First-principles data

orthorhombic Zn3S2Se (Cmc21) / DFT-HSE06 / enthalpy of formation: -0.9 eV atom⁻¹
ZrTi2Sn2Se10 (zirconium titanium tin selenide), free-standing 2D crystal / BEEF-vdW / ionization energy: 6.0 eV
trigonal ScNi6Si6 (scandium nickel silicide) (P-31m), Cu on the Ni site, 1 in every 18 substituted / DFT (LDA) (remark: doubtful: it includes the strain energy of another functional's geometry) / ΔE_sub: 1.0 eV
hexagonal Nb3CN2 (P-6m2), P on the N site (site 2 of 3), 1 in every 16 substituted / DFT-PBEsol / average DOS within approximately ±0.4 eV of the Fermi level: 0.413 states/eV per atom
CdP2 (Pna21), Sn substituting for P (site 2 of 2), 1 in 16 / HLE17 / calculated widest DOS gap near the Fermi level EF: 1.240 eV / calculated energy gap between occupied and unoccupied states: 0.000 eV; vs expt.: undoped CdP2 (P43212): band gap 2.06 eV (single crystal, 300 K)
hexagonal Yb-Au-In compound YbAuIn (P-62m), (10-10) face, thickness t = 6.7 Å / DFT-HSE06 (remark: doubtful: it includes the strain energy of another functional's geometry) / surface energy γ: 0.9 J/m²
trigonal Ni-Ag-In compound Ni2AgIn (P-3m1) / DFT-PBEsol / average volume per atom: 16 A^3/atom
trigonal HfTi3Si2C6 (P3m1), neutral C vacancy (site 4 of 6), periodic cell with 48 atoms / r2SCAN+D3(BJ)-ATM (remark: doubtful) / total spin magnetic moment of the cell: 0.377 Bohr magnetons / maximum local spin moment: 0.116 Bohr magnetons